{"compound": "Sr₂H₂ClBr", "space_group": "P4mm", "system": "+4.5% shear strain between [110] and [001]", "method": "SevenNet-l3i5 (machine-learned potential)", "energy relative to the unstrained cell [meV/atom]": 2.790, "shear stress [GPa]": 0.932}
{"compound": "ZnO", "space_group": "F-43m", "system": "-0.5% biaxial strain in the (111) plane", "method": "LDA+U", "volume [Å³/atom]": 11, "observed": "unstrained ZnO (P63mc): volume = 11.90 Å³/atom (293 K, diffraction)"}
{"compound": "yttrium orthoaluminate", "space_group": "R3̄c", "system": "+2.25% biaxial strain in the (0001) plane", "method": "DFT (PBE)", "remark": "without LO-TO splitting", "highest zone-center phonon [cm-1]": 698}
{"compound": "germanium selenide", "system": "2D form", "method": "LAK", "remark": "doubtful", "ionization potential [eV]": 6.3}
{"compound": "BiSb₃Te₆", "space_group": "R3m", "method": "PBE+D3(BJ)", "volume [Å³/atom]": 32}
{"compound": "NbTaAsP", "space_group": "Pmm2", "system": "-1.5% biaxial strain in the (001) plane", "method": "r2SCAN meta-GGA", "remark": "doubtful", "density of states within about 0.2 eV of the Fermi level [states/eV per atom]": 0.113}
{"compound": "Pt", "space_group": "Fm-3m", "method": "PET-OMAD-S (machine-learned potential)", "longitudinal speed of sound in a polycrystal [km/s]": 3.827, "transverse speed of sound in a polycrystal [km/s]": 1.355, "elastic Debye temperature [K]": 185.9, "observed": "longitudinal speed of sound = 4152 m/s (polycrystal), transverse speed of sound = 1730 m/s (293 K), Debye temperature = 240 K (low-temperature value)"}
{"compound": "GeC", "space_group": "R-3m", "method": "PET-OMat-S (machine-learned potential)", "volume [Å³/atom]": 13}
{"compound": "monoclinic TaBiBa₂O₆", "method": "DFT (PBE)", "density [g/cm³]": 7.799, "mean distance to the nearest neighbour [Å]": 2.191, "lattice constant a [Å]": 10.55, "lattice constant b [Å]": 6.100, "lattice constant c [Å]": 6.160, "β of the conventional cell [°]": 125.2}
{"compound": "MnFePtNi", "space_group": "Pmm2", "system": "-1.5% biaxial strain in the (001) plane", "method": "DFT-LDA", "magnetic moment [μB/atom]": 0.0}
{"compound": "MgCaF₄", "space_group": "P4/mmm", "system": "+2% biaxial strain in the (100) plane, other dimensions held", "method": "DFT (PBE)", "mean distance to the nearest neighbour [Å]": 2.270, "shortest distance from Mg to its first shell of neighbours [Å]": 2.242, "longest distance from Mg to its first shell of neighbours [Å]": 2.272}
{"compound": "Nb₅N₆", "space_group": "P6₃/mcm", "method": "optB88-vdW", "density of states within about 0.4 eV of the Fermi level [states/eV per atom]": 0.293}
{"compound": "Zn₃CdS₄", "space_group": "P4̄3m", "method": "Stillinger-Weber (force field)", "shear modulus (Hill average) [GPa]": 35.66, "Young's modulus (Hill average) [GPa]": 93.91, "elastic constant C11 [GPa]": 123.1, "elastic constant C12 [GPa]": 66.62, "elastic constant C44 [GPa]": 41.70}
{"compound": "Si2SnGe", "space_group": "P31m", "system": "-3% biaxial strain in the (0001) plane", "method": "PBE0", "remark": "doubtful: the k-points may have missed a band edge, or a crossing of bands", "theoretical band gap [eV]": 1.2}
{"compound": "MoNb2N3", "space_group": "C2/m", "method": "r2SCAN meta-GGA", "volume [Å³/atom]": 11}
{"compound": "AlIn₂Sc₃N₆", "space_group": "C2/m", "system": "-1.5% biaxial strain in the (001) plane", "method": "PET-OMat-S (machine-learned potential)", "energy relative to the unstrained cell [meV/atom]": 6.741, "mean in-plane stress, positive in tension [GPa]": -6.298}
{"compound": "Sr2LaRuO6", "space_group": "R-3", "method": "r2SCAN meta-GGA", "remark": "not the ground state", "formation energy [eV/atom]": -2.6}
{"compound": "MnFe2CoNi8", "space_group": "P4/mmm", "method": "DFT (PBE)", "volume [Å³/atom]": 11}
{"compound": "ZnFe₅O₈", "space_group": "F4̄3m", "method": "DFT (PBEsol)", "remark": "not the ground state", "density of states within about 0.4 eV of the Fermi level [states/eV per atom]": 0.751, "spin polarisation near the Fermi level [%]": -94.46, "largest spin moment on one atom [μB]": 3.365}
{"compound": "WVZr", "space_group": "Imma", "system": "-0.5% biaxial strain in the (001) plane", "method": "PET-MAD-S 1.6 (machine-learned potential)", "energy relative to the unstrained cell [meV/atom]": 0.618, "mean in-plane stress, positive in tension [GPa]": -1.136}
{"compound": "InAlP2", "space_group": "P-4m2", "system": "on the lattice of InGaP2", "method": "DFT (PBEsol)", "theoretical band gap [eV]": 1.5, "observed": "Al0.5In0.5P (alloy, F-43m): smallest direct gap = 2.69 eV (film, 5 K)"}
{"compound": "Pb₂NaCsBr₆", "space_group": "P4/mmm", "system": "at 1 GPa", "method": "HSEsol", "theoretical smallest direct gap [eV]": 2.018}
{"compound": "1T-hafnium disulfide", "space_group": "P3̄m1", "system": "+2.25% shear strain between [1-100] and [11-20]", "method": "optB88-vdW", "lowest optical phonon at the zone centre (negative if imaginary) [cm⁻¹]": 133.3}
{"compound": "Al₂LiNaO₄", "space_group": "Pc", "system": "+2% biaxial strain in the (100) plane", "method": "DFT (PBE)", "remark": "doubtful", "hole mass (harmonic mean over directions) [m_e]": 2.745}